Computed values

When tetragonal indium monoarsenide [P4/nmm, tetragonal] is calculated with HSE06+D3(BJ), the theoretical electronic band gap is 0.00 eV. As measured, InAs (zinc blende, F-43m) has a band gap of 0.42 eV.

We ran LDA on monoclinic Zn2CdHgS3Se [Pm, monoclinic] (-2.4% (001) biaxial strain) and found that its theoretical electronic band gap is 0.34 eV.